DFT results

TiSn₂S₆ [P-31m], free-standing 2D crystal, 1 layer thick by r2SCAN+D3(BJ) => electron affinity 6.2 eV
ZnSe₂ [Fm-3m] by HSE06 => density of states within about 0.4 eV of the Fermi level 0.489 states/eV per atom
In₆Ga₆PN₉As₂ [Pm], dopants close together by r2SCAN+rVV10 => interaction energy of the pair (negative for attraction) -0.114 eV
ScInGe₂O₇ [C2], Zr substituting for Sc, 1-in-4 replacement by r²SCAN => substitution energy 1.6 eV
WCr₄Ga [F-43m], Sb substituting for Cr, 1-in-16 replacement by rev-vdW-DF2 => density of states within about 0.4 eV of the Fermi level 0.724 states/eV per atom
MgHf₂Ir₃(101) surface [P4/mmm], 15.0 Å thick film by r2SCAN+SOC => density of states within about 0.2 eV of the Fermi level 0.403 states/eV per atom
Ca4Ag2Ga [R-3m] by r²SCAN => volume 28 Å³/atom
CrPt₆In [P4/mmm], Cu substituting for Cr, 1-in-4 replacement by HSE06 (remark: doubtful) => net spin moment of the cell 12.57 μB
BaLa₂Pt(11-20) surface [R-3m], 4.2 Å thick film by HSE06 (remark: doubtful: it includes the strain energy of another functional's geometry) => surface energy 0.7 J/m2
Hf₁₂NiPd₁₁Ga₁₂ [P3] by r²SCAN => density of states within about 0.4 eV of the Fermi level 0.368 states/eV per atom
Lu₂O₂Se(11-20) surface [P6₃/mmc], 3.7 Å thick film by PBEsol => electron affinity 3.3 eV
HgO [P3221] by DD-RSH-CAM => computed widest gap near the Fermi level 3.313 eV, computed gap between filled and empty levels 3.313 eV; vs measured: HgO (Pnma): band gap = 1.9 eV (powder)
Sc6Ga2O [Fm-3m], neutral O vacancy, 36-atom cell by mBEEF => density of states within about 0.4 eV of the Fermi level 0.999 states/eV per atom
Ga4Al4Te3SeS4 [P3m1] by r2SCAN+D3(BJ) => energy of mixing from GaAlTeS and GaAlSeS in the P3m1 structure 1.558 meV/atom
CoAg₂Al₂(11-20) surface [R3m], 5.6 Å thick film by r²SCAN => net moment 0.3 μB/atom
CdInAlSe₄ [I-4], Cl substituting for Se, 1-in-20 replacement by LDA (remark: doubtful) => net spin moment of the cell 0.275 μB, largest spin moment on one atom 0.067 μB
Y₄ScSiTe₅ [C2/m] by MACE-MPA-0 (machine-learned potential) => bulk modulus 47 GPa
LaPt₃B [Pm] by SG4 => density of states within about 0.4 eV of the Fermi level 0.185 states/eV per atom
Sc₁₂TiIn₃ [P4/mmm], neutral interstitial O atom, 32-atom supercell by BEEF-vdW => density of states within about 0.4 eV of the Fermi level 1.369 states/eV per atom
YAg₂GaAl(100) surface [P4/nmm], 8.3 Å thick film by r²SCAN => surface energy 1.3 J/m2
Ba2LaTaO6 [C2/m] by r2SCAN+rVV10 => computed widest gap near the Fermi level 4.132 eV, computed gap between filled and empty levels 4.132 eV
ordered Hf₀.₈Zr₀.₂SeTe [P3m1], neutral Hf vacancy defect (site 2 of 4), 45-atom supercell by r2SCAN+D3(BJ) => mean outward shift of the defect site's first shell of neighbours 0.373 Å, largest shift of a host atom 0.834 Å
PtAu7 [Fm-3m], neutral Au-on-Pt antisite, 32-atom cell, Au-rich by r2SCAN+SOC (remark: doubtful: it includes the strain energy of another functional's geometry) => defect formation energy 0.0 eV
Hf₂RhAu₃(110) surface [P4mm], 9.8 Å thick film by HISS (remark: doubtful: it includes the strain energy of another functional's geometry) => surface energy 1.5 J/m2
KLuO2 [P63/mmc], (11-20) surface, 8.4 Å film by HSE06 => ionization energy 3.8 eV
MgNi₉Ge₂ [P4/mmm], neutral Ni vacancy defect (site 1 of 4), 48-atom supercell by r²SCAN (remark: doubtful: two programs disagree under PBEsol) => net spin moment of the cell 8.505 μB
KNaPdS2 [Cmc21], (010) surface, 16.5 Å film by r2SCAN+D3(BJ)+SOC (remark: doubtful: it includes the strain energy of another functional's geometry) => surface energy 0.7 J/m2
BaCuSF, (100)-oriented film, ca. 8 Å thick, outermost fluorine exchanged for chlorine by N12-SX => electron affinity 2.4 eV
LaPdAg₂In₄ [R-3m], neutral antisite Ag on the Pd sublattice, 32-atom supercell, elemental reference states by PBEsol => defect formation energy 0.9 eV
LiHfZrN₃ [C2/m] by LDA (remark: doubtful) => mean electron mass 0.63 m_e
Ba₂As(100) surface [I4/mmm], 9.8 Å thick film by HSE06 => work function 2.0 eV
Sr₂SnO₄ [Cmce], Rh substituting for Sn, 1-in-4 replacement by r2SCAN+rVV10 => substitution energy 3.3 eV